DFT results

HSE predicts that the Ge3S2Se2Sn (11-20) surface (R3m) (3.9 Å thick film) has a calculated E_g^dir of 1.724 eV. DFT-LDA predicts that the BaSe4TiZn (101) surface (P4/nbm) (9.6 Å thick film) has a calculated E_g^dir of 1.389 eV. HLE16 predicts that the Ba2H3I (11-20) surface (P-3m1) (4.4 Å thick film) has a calculated E_g^dir of 3.693 eV. HISS+SOC gives the AsF6In (11-20) surface (R-3) (3.8 Å thick film) a calculated E_g^dir of 5.808 eV. HISS+SOC predicts that the Cd2S2TeZn (010) surface (Cm) (4.1 Å thick film) has a calculated E_g^dir of 3.500 eV. HSE gives CuScSrTe3 (P21/m) a calculated E_g^dir of 0.934 eV. rVV10 predicts that PtSSe3Zr (Cm) (remark: doubtful: the gap is so narrow that the bands may be crossed or inverted) has a calculated E_g^dir of 0.578 eV. MS-PBEl gives the CsKNa2Te2 (10-10) surface (P-3m1) (13.9 Å thick film) a calculated E_g^dir of 1.727 eV. N12 predicts that the CdHg2Te3 (010) surface (Cc) (20.7 Å thick film) has a calculated E_g^dir of 0.298 eV. HISS predicts that the (11-20) surface of In3GaPAs3 (P3m1) (8.4 Å film) has a calculated E_g^dir of 2.180 eV. GGA-PBEsol gives the HgSe4Zn3 (11-20) surface (P3m1) (10.1 Å thick film) a calculated E_g^dir of 1.277 eV. HSE gives the IO2PbSb (010) surface (P21/m) (10.6 Å thick film) a calculated E_g^dir of 3.345 eV. In the lab, bulk IO2PbSb (alloy, I4/mmm) shows a band gap of 2.48 eV (UV/Vis diffuse reflectance).